Simulation summary

We ran PET-OMat-S (machine-learned potential) on InGa$_{4}$AlSb$_{6}$ (No. 8) and found that its incompressibility is 42 GPa.

When W$_{2}$C (No. 60) (-2.4% biaxial strain in the (001) plane, other dimensions held) is calculated with DFT (PBE), the mean nearest-neighbour (NN) spacing is 2.080 Å, the d$_{min}$(C–first shell) is 2.080 Å and the longest C bond length in the first coordination shell is 2.099 Å.

When SrCaCu2Sb2 (P-3m1) (+2% uniaxial strain along [0001]) is calculated with WC (remark: doubtful), the N(E) within ~0.2 eV of E$_{F}$ is 0.090 states/eV per atom.

We ran r2SCAN meta-GGA on Sr$_{2}$ZrTiO$_{6}$ (No. 25) and found that its electron effective mass is 1.90 m_e.

When ZrTiO4 (Cmmm) (+1.6% biaxial strain in the (100) plane) is calculated with DFT (PBE), the length of lattice vector a is 6.658 Å, the lattice constant b is 6.888 Å, the lattice parameter c is 3.183 Å, the mass per unit volume is 4.620 g/cc, the mean nearest-neighbour (NN) spacing is 2.015 Å and the d$_{min}$(Ti–first shell) is 1.971 Å. In experiments on unstrained ZrTiO4 (orthorhombic, Pbcn), the density is 5.15 g/cm³ (theoretical density from unit cell).

When LiI (No. 186) is calculated with DFT (PBE) (remark: without LO-TO splitting), the highest phonon wavenumber at q = 0 (without LO–TO splitting) is 306 1/cm. Experiment gives LiI (Fm-3m) a highest zone-centre phonon of 144 cm⁻¹ (film, far-infrared transmission).

When Sc$_{2}$In$_{3}$AlN$_{6}$ (No. 69) (Fmmm order with 67% unlike pairs) is calculated with DFT (PBEsol) (remark: doubtful: it includes the strain energy of another functional's geometry), the E$_{form}$ is -0.73 eV atom⁻¹.

We ran CHGNet 0.3.0 (machine-learned potential) on TiSO$_{5}$ (No. 62) (-1% uniaxial strain along [010]) and found that its atomic volume is 14.0 Å³ per atom. In experiments on unstrained TiSO5 (Pnma), the volume is 12.95 Å³/atom (298 K, diffraction).

We ran DFT (PBE) on Zn6GaAl3O12 (Cm) (+2% uniaxial strain along [001]) and found that its electron effective mass is 0.24 m_e.

When ordered Sn$_{0.75}$Si$_{0.25}$S$_{2}$ (No. 166) is calculated with DFT-LDA, the electron effective mass is 0.40 m_e.

We ran DFT (PBEsol) on V$_{5}$CN$_{4}$ (No. 166) (+2% biaxial strain in the (11-20) plane) and found that its theoretical bandgap energy is 0.00 eV.

When a sheet of MoSe2 (+1.5% biaxial strain in its plane) is calculated with DFT (PBE), the strain-induced change in total energy is 5.402 meV/atom and the average in-plane stress (tensile positive) is 1.860 N/m.

We ran DFT-LDA on InScS$_{3}$ (No. 194) and found that its mass per unit volume is 3.842 g/cc, its mean nearest-neighbour (NN) spacing is 2.502 Å, its length of lattice vector a is 4.076 Å, its lattice parameter c is 15.38 Å and its mean first-shell distance at the S site is 2.570 Å.

We ran DFT (PBEsol) on CSi$_{5}$ (No. 156) and found that its single-crystal elastic constant C33 is 266.4 GPa and its single-crystal elastic constant C44 is 55.30 GPa.

When La4InSnSi4 (P4/m) (at 4.5 GPa) is calculated with DFT (PBE), the N(E) within ~0.2 eV of E$_{F}$ is 0.447 states/eV per atom.

When Sc2TaAsN4 (P-6m2) is calculated with DFT (PBE), the mass per unit volume is 7.340 g/cc, the mean nearest-neighbour (NN) spacing is 2.234 Å, the length of lattice vector a is 3.122 Å, the lattice parameter c is 10.77 Å and the As-site bond length averaged over the 6 nearest neighbours is 2.325 Å.